Simulation summary

zinc-blende ZnS [#216], +2% strain applied along the [110] axis
functional: PBEsol
electron effective mass: 0.17 m_e
measured: unstrained ZnS (F-43m): electron mass = 0.2 m_e (infrared cyclotron resonance in pulsed fields)

cuprite dicopper oxide, +0.5% isotropic strain within the (001) plane
functional: MS2
electron effective mass: 1.00 m_e
measured: unstrained Cu2O (cuprite, Pn-3m): electron mass = 0.99 m_e (polaron mass, uncorrected)

orthorhombic InAlPAs [#25], -1% isotropic strain within the (001) plane
functional: RPBE
electron effective mass: 0.09 m_e

rhombohedral KYS2 [#166]
functional: WC
electron effective mass: 0.55 m_e

cubic Sr3CaS4 [#221]
functional: PBE
electron effective mass: 0.41 m_e

zinc-blende boron monoarsenide
functional: PBE
electron effective mass: 0.30 m_e

3C-SiC [F-43m], +3.6% shear strain between [001] and [110]
functional: PBE
remark: doubtful
electron effective mass: 0.29 m_e
measured: unstrained SiC (zincblende, F-43m): electron mass = 0.31 m_e

Li2PdO2 [Immm], -1.5% uniaxial strain along [010]
functional: PBE
electron effective mass: 0.81 m_e

tetragonal Cu2AlInTe4 [#82]
functional: LDA
electron effective mass: 0.06 m_e

Mg3ZnO4 [Pm-3m], -2% biaxial strain in the (001) plane
functional: PBEsol+D3(BJ)
electron effective mass: 0.28 m_e

Li8SeO3 [Pm-3m]
functional: r2SCAN
electron effective mass: 0.57 m_e

B3 beryllium telluride, +0.5% strain applied along the [111] axis
functional: TASK
electron effective mass: 0.35 m_e